DFT results

crystal  symmetry  system  observed  functional  remark  result
RhSiY$_2$  #38  -  -  DFT (LDA)  -  cell volume per atom 20.6 Å^3/atom
ordered MgCuAs$_{0.75}$P$_{0.25}$  #107  -  -  DFT-HSE06  -  cell volume per atom 16.2 Å^3/atom
KGaO$_2$ (potassium metagallate)  #122  -  KGaO2 (Pbca): volume 15.07 Å³/atom (diffraction)  DFT (LDA)  -  cell volume per atom 14.2 Å^3/atom
ordered FeAl$_{0.75}$Ga$_{0.25}$Ge  #107  -  -  SevenNet-l3i5 (machine-learned potential)  -  shear sound speed (polycrystalline) 2.314 km/s; θ$_D$ from elastic constants 318.9 K
Sr$_3$Zn$_4$  #71  -  -  DFT-r2SCAN  -  mass density 4.332 g/cm^3; avg. NN distance r$_{NN}$ 2.897 angstrom; unit-cell parameter a 4.399 angstrom; b 4.562 angstrom; lattice parameter c 20.04 angstrom; average distance from the Zn site to the atoms in its nearest-neighbour shell 2.618 angstrom
F$_5$GaIn$_2$  #107  ε_[110] = +1%, uniaxial  -  rVV10  -  lowest Γ-point phonon frequency excluding acoustic modes (imaginary reported as negative) 35.25 cm^-1
ordered HgS$_{0.25}$Se$_{0.25}$Te$_{0.5}$  #111  -  -  PBEsol+D3(BJ)  doubtful: it includes the strain energy of another functional's geometry  heat of formation -0.11 eV per atom
GeS$_2$ (germanium(IV) sulfide)  #152  (0001) biaxial strain, ε$_∥$ = +1.5%, ε$_⊥$ = 0  -  HISS  without LO-TO splitting  ω$_{max}$(Γ) 439 cm^-1